Simulation summary

zinc-blende BP (F-43m), -1.2% biaxial strain in the (111) plane by PBEsol => volume per atom 11.3 Å^3/atom; vs measured: unstrained BP (F-43m): volume = 11.68 Å³/atom (diffraction)
Sr2GeSe4 (P21/m) by LDA (remark: doubtful: it includes the strain energy of another functional's geometry) => formation energy from the elements -1.27 eV atom⁻¹